compound	space group	method	remark	result	experimental value
tetragonal SiS2	I4_122, #98	HSE	-	calculated least direct gap 4.07 eV; density 1.95 g/cm³; energy above competing phases 39 meV/atom	SiS2 (Ibam): density 2020 kg/m³ (298 K)
Zn2Si7P2S	P-4m2	HSE	-	calculated least direct gap 0.82 eV; density 2.94 g/cm³	-
orthorhombic Ru4Ga4Ge4Si	Cmce, #64	HSE	-	calculated least direct gap 0.48 eV	-
monoclinic B4C	Cm, #8	HSE	-	calculated least direct gap 4.14 eV	B4C (icosahedral, R-3m): band gap 2.0 eV
orthorhombic RbKHfTaON3	Pbca, #61	HSE	-	calculated least direct gap 3.49 eV	-
hexagonal CuAl4O8H3	P-6m2, #187	HSE	-	calculated least direct gap 4.19 eV	-
tetragonal CaPb4Se5	I4/m, #87	HSE	-	calculated least direct gap 1.50 eV	-
aragonite-type LaBO3	-	HSE	-	calculated least direct gap 6.70 eV; calculated band gap with spin-orbit coupling 6.67 eV; density 5.31 g/cm³; energy above competing phases -62 meV/atom	LaBO3 (high-temperature monoclinic, P21/m): density 5.06 g/cm³ (directly measured density)
trigonal Hg2O	P3_121, #152	HSE	-	calculated least direct gap 1.44 eV	-
trigonal Na3WSb3Te2O18	P3, #143	HSE	-	calculated least direct gap 3.31 eV	-
Ac2Ge2O7	P-1	HSE	-	calculated least direct gap 5.22 eV; calculated band gap with spin-orbit coupling 5.11 eV	-
tetragonal KAlTe2	I-42d, #122	HSE	-	calculated least direct gap 2.94 eV; calculated band gap with spin-orbit coupling 2.80 eV	-
rhombohedral MgIn3Sb3Te	R3m, #160	HSE	-	calculated least direct gap 0.90 eV	-
monoclinic YTiRuO6	P2_1/m, #11	HSE	-	calculated least direct gap 2.20 eV; calculated band gap with spin-orbit coupling 2.02 eV	-
CdSnN2	Pna21	HSE	-	calculated least direct gap 0.84 eV	-
hexagonal Pr3Yb3(BO3)5	P6_3mc, #186	HSE	4f levels left out	calculated least direct gap 2.46 eV	-
Cs5InPb8	R-3m	HSE	-	calculated least direct gap 0.74 eV; calculated band gap with spin-orbit coupling 0.75 eV	-
tetragonal Ti9Sn4O26	I4_1/amd, #141	B3LYP	-	calculated least direct gap 4.06 eV; calculated band gap with spin-orbit coupling 3.85 eV; density 4.57 g/cm³; energy above competing phases 47 meV/atom	-
trigonal RbHg2AlTe4	P3_121, #152	HSE	-	calculated least direct gap 1.85 eV	-
rhombohedral Tm3O4F	R-3m, #166	HSE	4f levels left out	calculated least direct gap 6.22 eV	-
calciotantite (CaTa4O11)	-	HSE	-	calculated least direct gap 5.22 eV	band gap 4.5 eV (optical transmission)
chalcopyrite MgSiN2	-	HSE	-	calculated least direct gap 4.96 eV	MgSiN2 (Pna21): smallest direct gap 6.35 eV (film, optical transmittance)
triclinic Hg5S4O14	P-1, #2	HSE	-	calculated least direct gap 1.52 eV; calculated band gap with spin-orbit coupling 1.50 eV	-
BaSb2O6	P-31m	r²SCAN	-	calculated least direct gap 3.93 eV	-